Sr2NiTeO6 (space group Immm), spins parallel | BEEF-vdW | cell volume per atom 13.0 A^3/atom; vs lab value: Sr2NiTeO6 (C2/m): volume 12.34 Å³/atom (diffraction)
tetragonal Rb<sub>2</sub>TeCl<sub>4</sub>Br<sub>2</sub> (space group I4/mmm), -0.8% uniaxial strain along [110] | DFT (r2SCAN) | cell volume per atom 32.0 A^3/atom
tetragonal Zn<sub>2</sub>CuCaSe<sub>4</sub> (space group I-42m), -1.2% uniaxial strain along [110] | DFT (r2SCAN) | cell volume per atom 24.9 A^3/atom
hexagonal V<sub>2</sub>Sc (space group P6/mmm), +2% biaxial strain in the (0001) plane | optPBE-vdW | cell volume per atom 16.9 A^3/atom
trigonal ZnCu<sub>2</sub>O<sub>3</sub> (space group P-3m1) | DFT (r2SCAN) | cell volume per atom 9.4 A^3/atom
monoclinic AlAu<sub>4</sub>Ag<sub>4</sub> (space group Cm), +2% biaxial strain in the (001) plane | EAM (force field) | cell volume per atom 16.9 A^3/atom
tetragonal Al<sub>4</sub>Pd<sub>3</sub>AgNa<sub>2</sub> (space group P-4m2) | DFT (r2SCAN) | cell volume per atom 18.8 A^3/atom
monoclinic ordered In<sub>0.6</sub>Al<sub>0.4</sub>P<sub>0.2</sub>Sb<sub>0.8</sub> (space group C2), -1.5% biaxial strain in the (001) plane | DFT (PBEsol) | cell volume per atom 29.4 A^3/atom